monoclinic CsSnCl3: theory against experiment

Density. Calculations give 3.546 g/cm³ with PBEsol, 3.36 g/cm³ with r²SCAN and 3.59 g/cm³ with r2SCAN+rVV10. Measurements give 3.46 g/cm³ (monoclinic, single crystal, X-ray density) and 3.45 g/cm³ (monoclinic, single crystal, directly measured density).

Band gap. Calculations give 3.61 eV with HSE06, 4.16 eV with TASK, 3.17 eV with r2SCAN+rVV10, 4.75 eV with DD-r2SCANH with spin-orbit coupling, 2.37 eV with LDA, 2.83 eV with r²SCAN, 2.92 eV with mBEEF and 2.40 eV with PBEsol. Experiment gives 3.33 eV (optical gap, at room temperature, by UV-visible absorption spectroscopy, on a powder).

Volume. Calculations give 33.08 Å³/atom with r2SCAN+rVV10, 33.53 Å³/atom with PBEsol and 35.37 Å³/atom with r²SCAN. In the lab it is 34.30 Å³/atom (diffraction).